{"formula": "LiBaZnInF6", "sg": "F-43m", "xc": "G0W0 with spin-orbit coupling", "theoretical band gap E_g [eV]": 6.3}
{"formula": "LiCaMg4Cr4Si5O20(AsO4)", "sg": "C2", "xc": "r²SCAN+U", "maximum atomic magnetic moment μ_max [μB]": 2.43, "spontaneous magnetization [T]": 0.00, "FM stabilisation energy against the most favourable competing order [meV per magnetic atom]": -1}
{"formula": "LaSc3Se6", "sg": "P21/m", "xc": "r²SCAN", "modulus of rigidity [GPa]": 32, "E [GPa]": 84}
{"formula": "NaLaTa2O7", "sg": "Cmc21", "xc": "r²SCAN", "mean atomic volume [A^3/atom]": 13}
{"formula": "Be3TeSe2", "sg": "Imm2", "xc": "DD-r²SCANH with spin-orbit coupling", "theoretical band gap E_g [eV]": 3.1}
{"formula": "dithallium sulfide", "sg": "R3m", "experiment": "Tl2S (R3): volume = 28.71 Å³/atom (diffraction)", "xc": "vdW-DF-cx", "mean atomic volume [A^3/atom]": 30}
{"formula": "AgCuZnSiTe4", "sg": "I-4", "xc": "HSE06", "theoretical E_g (direct) [eV]": 1.64, "theoretical SOC-corrected band gap [eV]": 1.43, "calculated density [g/cm^3]": 5.66, "energy above the lowest-energy combination of other phases [meV per atom]": -14}
{"formula": "Ca5La6PdGa18O6S36", "sg": "P1", "xc": "HSE06", "theoretical SOC-corrected band gap [eV]": 2.58, "calculated density [g/cm^3]": 3.80, "energy above the lowest-energy combination of other phases [meV per atom]": 10}